{"compound": "Tl2ThSnTe4", "space_group": "Imma, No. 74", "method": "hybrid DFT (HSE06)", "calculated minimum vertical gap between the valence and conduction bands [eV]": 1.10}
{"compound": "AcAsTe", "space_group": "Pnma, No. 62", "method": "r²SCAN+D4", "⁷⁵As NQR frequency [MHz]": 124.6}
{"compound": "Ac2HgCdIn2Ga4", "space_group": "P-4m2, No. 115", "method": "DFT (r2SCAN)", "crystal density [g/cm³]": 8.76, "cohesive energy [eV atom⁻¹]": 2.97, "electronic DOS g(EF) [per eV per atom]": 0.21}
{"compound": "Mg2Rh5GaB2", "space_group": "P4/mbm", "method": "PBEsol, at 300 K with vibrations", "atomic volume at 300 K with phonon contributions (PBEsol) [Å³ per atom]": 12.67}
{"compound": "CaMgGe", "space_group": "Pnma, No. 62", "method": "DFT (r2SCAN)", "crystal density [g/cm³]": 3.28, "energy relative to the most stable decomposition products [meV/atom]": -93, "cohesive energy [eV atom⁻¹]": 3.22}
{"compound": "Li2YSn", "space_group": "Fm-3m, No. 225", "method": "DFT (r2SCAN)", "total magnetic moment per atom [μB/atom]": 0.00}
{"compound": "LiSr4B3N6", "space_group": "Im-3m", "method": "r²SCAN+rVV10", "ΔHf [eV atom⁻¹]": -1.32}
{"compound": "orthorhombic germanium monoselenide", "method": "r²SCAN+rVV10", "volume [Å³ per atom]": 23.6, "measured": "volume 22.57 Å³/atom (diffraction)"}
{"compound": "Cd4GeI4", "space_group": "I-4, No. 82", "method": "perturbation theory for the dielectric response (r²SCAN)", "ε∞ (polaron model input)": 5.88}
{"compound": "ThHf3O8", "space_group": "P-42m", "method": "an independent-particle absorption spectrum (r²SCAN, shifted to HSE06's gap)", "remark": "by direct transitions alone, 0.67 eV above the indirect gap", "photon energy at which the absorption coefficient reaches 1 μm⁻¹ [eV]": 6.35}
{"compound": "LaAsS", "space_group": "Pnma, No. 62", "method": "r²SCAN+rVV10", "crystal density [g/cm³]": 5.74, "electronic DOS g(EF) [per eV per atom]": 0.002}
{"compound": "YCd2In", "space_group": "Fm-3m", "method": "r²SCAN, from the Fermi surface", "average unscreened plasma frequency [eV]": 3.93}
{"compound": "rock salt PaAs", "method": "DFT (r2SCAN)", "volume [Å³ per atom]": 24.2}
{"compound": "LaGaAl", "space_group": "P-6m2, No. 187", "method": "DFT (r2SCAN)", "crystal density [g/cm³]": 5.28, "energy relative to the most stable decomposition products [meV/atom]": -7, "cohesive energy [eV atom⁻¹]": 4.15, "electronic DOS g(EF) [per eV per atom]": 0.50}
{"compound": "LaRhGeSi", "space_group": "Cmcm, No. 63", "method": "PBEsol, Reuss's bound at 300 K", "PBEsol Reuss bulk modulus KR at 300 K [GPa]": 111}
{"compound": "Ba2PBr", "space_group": "R-3m, No. 166", "method": "r²SCAN+rVV10", "Brillouin figure (n⁷p²/ρv)_max [10⁻⁹ m² s/kg]": 872.2, "pressure derivative of the average refractive index (dn/dP) [10⁻³ per GPa]": 30.17, "maximum stress-optic constant C [per TPa]": 15.1, "highest AO figure of merit for longitudinal acoustic waves [10⁻¹⁵ s³/kg]": 48.79}